{"formula": "O6 Ru1 Ti2", "sg": "P312, trigonal", "case": "on the lattice of TaTi2O6", "xc": "HLE17", "electronic density of states near the Fermi level (within about 0.2 eV) [states/eV per atom]": 0.333, "degree of spin polarisation around EF [%]": -100, "highest spin magnetic moment among all atomic sites [μB]": 1.437}
{"formula": "GeSe3", "sg": "P21/m", "xc": "MS2", "electronic density of states near the Fermi level (within about 0.2 eV) [states/eV per atom]": 0.045}
{"formula": "Co1 Sc1 Si2 Ta1", "sg": "C2/m, monoclinic", "case": "+1% biaxial strain in the (010) plane", "xc": "r2SCAN", "electronic density of states near the Fermi level (within about 0.2 eV) [states/eV per atom]": 0.625, "strain energy Es [meV/atom]": 2.802, "average in-plane stress (σxx + σyy)/2 (tensile > 0) [GPa]": 2.915}
{"formula": "CaZr4N5", "sg": "I4/m", "xc": "HSE06", "electronic density of states near the Fermi level (within about 0.2 eV) [states/eV per atom]": 0.215}
{"formula": "Pt8Li", "sg": "I4/mmm", "case": "on the lattice of Pt8Cu", "xc": "r2SCAN+SOC", "electronic density of states near the Fermi level (within about 0.2 eV) [states/eV per atom]": 0.955}
{"formula": "Cu2 Ni1 Sn1", "sg": "P4/mmm, tetragonal", "case": "-4.5% uniaxial strain along [110]", "xc": "PBEsol", "electronic density of states near the Fermi level (within about 0.2 eV) [states/eV per atom]": 0.410, "mean Fermi velocity ⟨vF⟩ [10⁵ m/s]": 7.402, "strain energy Es [meV/atom]": 18.31, "longitudinal stress in uniaxial tension (+) or compression (−) [GPa]": -11.11}
{"formula": "Ba1 F1 P1 Ru1", "sg": "P4/nmm, tetragonal", "case": "+2% uniaxial strain along [100]", "xc": "LDA", "electronic density of states near the Fermi level (within about 0.2 eV) [states/eV per atom]": 0.325}
{"formula": "Co1 Fe1 In1", "sg": "P3m1, trigonal", "xc": "SOGGA11", "electronic density of states near the Fermi level (within about 0.2 eV) [states/eV per atom]": 0.983, "degree of spin polarisation around EF [%]": -36.48, "highest spin magnetic moment among all atomic sites [μB]": 2.598}
{"formula": "Al2 As3 B2 N1", "sg": "Amm2, orthorhombic", "xc": "rSCAN", "electronic density of states near the Fermi level (within about 0.2 eV) [states/eV per atom]": 0.123}
{"formula": "cubic PbVO₃", "xc": "HSE06", "electronic density of states near the Fermi level (within about 0.2 eV) [states/eV per atom]": 0.219, "degree of spin polarisation around EF [%]": 100, "highest spin magnetic moment among all atomic sites [μB]": 0.979}
{"formula": "Cr1 Pt7", "sg": "I4/mmm, tetragonal", "case": "-3% uniaxial strain along [001]", "xc": "PBEsol", "electronic density of states near the Fermi level (within about 0.2 eV) [states/eV per atom]": 1.302, "degree of spin polarisation around EF [%]": 37.27, "highest spin magnetic moment among all atomic sites [μB]": 2.380, "longitudinal stress in uniaxial tension (+) or compression (−) [GPa]": -6.250}
{"formula": "Cd1 S1 Sn1", "sg": "P3m1, trigonal", "case": "+1.2% biaxial strain in the (0001) plane", "xc": "HSE06", "electronic density of states near the Fermi level (within about 0.2 eV) [states/eV per atom]": 0.266, "mean Fermi velocity ⟨vF⟩ [10⁵ m/s]": 7.745}
{"formula": "Ga4 Pt1 Ru3", "sg": "R3̄m, rhombohedral", "xc": "optB86b-vdW", "electronic density of states near the Fermi level (within about 0.2 eV) [states/eV per atom]": 0.317}
{"formula": "Nb4Ga3", "sg": "P6/mmm", "xc": "LDA", "electronic density of states near the Fermi level (within about 0.2 eV) [states/eV per atom]": 0.846}
{"formula": "Cu1 Ru1 W1", "sg": "I4mm, tetragonal", "case": "-1% biaxial strain in the (110) plane", "xc": "r2SCAN", "electronic density of states near the Fermi level (within about 0.2 eV) [states/eV per atom]": 0.911, "mean Fermi velocity ⟨vF⟩ [10⁵ m/s]": 2.241, "strain energy Es [meV/atom]": 5.118, "average in-plane stress (σxx + σyy)/2 (tensile > 0) [GPa]": -5.799}
{"formula": "Ag4Cu3Al", "sg": "I4/mmm", "case": "on the lattice of Pt4Cu3Al", "xc": "PBEsol", "electronic density of states near the Fermi level (within about 0.2 eV) [states/eV per atom]": 0.305, "Hill shear modulus [GPa]": 39.87, "E_VRH [GPa]": 111.8, "elastic modulus C11 [GPa]": 244.2, "elastic modulus C12 [GPa]": 144.6, "elastic modulus C13 [GPa]": 185.6}
{"formula": "Mn3 Sn1", "sg": "P6₃/mmc, hexagonal", "case": "+2.4% shear strain between [0001] and [1-100]", "xc": "HISS", "electronic density of states near the Fermi level (within about 0.2 eV) [states/eV per atom]": 0.393, "degree of spin polarisation around EF [%]": -37.16, "highest spin magnetic moment among all atomic sites [μB]": 3.778, "observed": "unstrained Mn3 Sn1 (P63/mmc): ordered moment = 3 μB (for Mn, by neutron diffraction)"}
{"formula": "Au1 Ni2 Zr5", "sg": "P4̄m2, tetragonal", "xc": "HSE06", "electronic density of states near the Fermi level (within about 0.2 eV) [states/eV per atom]": 0.439}
{"formula": "TiNi2Al5", "sg": "P2/m", "xc": "rMS-RPBEl", "electronic density of states near the Fermi level (within about 0.2 eV) [states/eV per atom]": 0.574}
{"formula": "C2 La2 Mg1", "sg": "I4/mmm, tetragonal", "xc": "PBEsol+SOC", "electronic density of states near the Fermi level (within about 0.2 eV) [states/eV per atom]": 0.812}
{"formula": "ScCuPb", "sg": "P63mc", "xc": "WC", "electronic density of states near the Fermi level (within about 0.2 eV) [states/eV per atom]": 0.208}
{"formula": "Ge5 Nb1 Si1 Ti2", "sg": "C2, monoclinic", "case": "at 2 GPa", "xc": "PBEsol", "electronic density of states near the Fermi level (within about 0.2 eV) [states/eV per atom]": 0.327}
{"formula": "As1 Bi1 Ga2 Ge2 Sr4", "sg": "Pm, monoclinic", "case": "on the lattice of Sr4Al2Ge2BiAs", "xc": "PBEsol", "electronic density of states near the Fermi level (within about 0.2 eV) [states/eV per atom]": 0.273}
{"formula": "Ge1 P1 Zr3", "sg": "Cmcm, orthorhombic", "xc": "LDA", "electronic density of states near the Fermi level (within about 0.2 eV) [states/eV per atom]": 0.695}